Simulation summary

ZrInSeS (space group R3m) | DFT (LDA) | density of states within about 0.2 eV of the Fermi level: 0.488 states/eV per atom | mean Fermi velocity: 4.415 10⁵ m/s
SrLa2Cu6 (space group P6/mmm) | DFT-HSE06 | density of states within about 0.2 eV of the Fermi level: 0.532 states/eV per atom
Nb2MnPd (space group P4/mmm) | HSE03 | density of states within about 0.2 eV of the Fermi level: 0.348 states/eV per atom | mean Fermi velocity: 5.493 10⁵ m/s
Ta2Al (space group I41/amd), (001) face, film thickness 19.4 Å | DFT-r2SCAN | density of states within about 0.2 eV of the Fermi level: 0.504 states/eV per atom
Sc6IrSb2 (space group P-62m), (10-10) face, film thickness 13.2 Å | DFT-r2SCAN | density of states within about 0.2 eV of the Fermi level: 1.080 states/eV per atom
bcc Fe (space group Im-3m), (110) surface, 5.9 Å film | DFT-r2SCAN | density of states within about 0.2 eV of the Fermi level: 1.095 states/eV per atom | spin polarisation near the Fermi level: -75.09 % | largest spin moment on one atom: 2.965 μB | orbital moment of the most magnetic element: 0.043 μB
BaFe2Si2 (space group I4/mmm), (101) face, film thickness 11.4 Å | DFT-r2SCAN | density of states within about 0.2 eV of the Fermi level: 0.448 states/eV per atom | spin polarisation near the Fermi level: 4.45 % | largest spin moment on one atom: 2.354 μB
W3GeSi5, (110) film, t ≈ 9 Å, outermost Ge atoms replaced with Sn | DFT-r2SCAN | density of states within about 0.2 eV of the Fermi level: 0.449 states/eV per atom
PtNi2Cu3 (space group R-3m), (0001) face, film thickness 18.8 Å | DFT-r2SCAN | density of states within about 0.2 eV of the Fermi level: 0.683 states/eV per atom | spin polarisation near the Fermi level: -51.04 % | largest spin moment on one atom: 0.776 μB
NbNi2Al5 (space group I4/mmm), (100) face, film thickness 3.9 Å | HISS | density of states within about 0.2 eV of the Fermi level: 0.307 states/eV per atom
TiSe, (11-20) film, about 8 Å thick | DFT-PBEsol | density of states within about 0.2 eV of the Fermi level: 0.826 states/eV per atom
SnGe (space group Pmma) | DFT-HSE06 | density of states within about 0.2 eV of the Fermi level: 0.034 states/eV per atom
Nb5In (space group P4/mmm), (110) face, film thickness 9.6 Å | r2SCAN+SOC | density of states within about 0.2 eV of the Fermi level: 1.093 states/eV per atom
DyCu2Si2 (space group I4/mmm) | HISS | density of states within about 0.2 eV of the Fermi level: 0.170 states/eV per atom | spin polarisation near the Fermi level: 1.11 % | largest spin moment on one atom: 5.045 μB; vs observed: ordered moment 8.2 μB (for Dy, neutron powder diffraction)
Nb2TiMoC4 (space group I-4m2), (100) surface, 11.0 Å film | DFT-HSE06 | density of states within about 0.2 eV of the Fermi level: 0.318 states/eV per atom
Pd3CuGa2 (space group P4/mmm), (101) surface, 11.7 Å film | HISS+SOC | density of states within about 0.2 eV of the Fermi level: 0.255 states/eV per atom
Hf2AgCu (space group P4mm), (110) face, film thickness 14.1 Å | DFT-HSE06 | density of states within about 0.2 eV of the Fermi level: 0.530 states/eV per atom
CaTl3 (space group Pm-3m), (111) face, film thickness 5.5 Å | r2SCAN+SOC (remark: doubtful) | density of states within about 0.2 eV of the Fermi level: 0.514 states/eV per atom
URu2Si2 (space group I4/mmm), (100) face, film thickness 8.2 Å | DFT-HSE06 (remark: not the ground state) | density of states within about 0.2 eV of the Fermi level: 0.386 states/eV per atom | spin polarisation near the Fermi level: 3.46 % | largest spin moment on one atom: 2.396 μB
MoPt6Ni5, (001) film, ~11 Å thick ({110} of the parent tetragonal lattice), outermost Ni replaced by Pd | DFT (LDA) | density of states within about 0.2 eV of the Fermi level: 1.211 states/eV per atom | spin polarisation near the Fermi level: -24.54 % | largest spin moment on one atom: 0.418 μB
IrCo3 (space group P-6m2) | DFT-HSE06 | density of states within about 0.2 eV of the Fermi level: 0.321 states/eV per atom | spin polarisation near the Fermi level: -29.49 % | largest spin moment on one atom: 2.261 μB
InBiO2 (space group P63/mmc) | DFT-PBEsol | density of states within about 0.2 eV of the Fermi level: 0.144 states/eV per atom
Zr2Ti2CrN5 (space group I4mm), (110) face, film thickness 6.6 Å | DFT-HSE06 (remark: not the ground state) | density of states within about 0.2 eV of the Fermi level: 0.193 states/eV per atom | spin polarisation near the Fermi level: -1.66 % | largest spin moment on one atom: 3.087 μB
Pd6Ag2B (space group Fm-3m), (111) face, film thickness 9.3 Å | DFT-r2SCAN | density of states within about 0.2 eV of the Fermi level: 0.356 states/eV per atom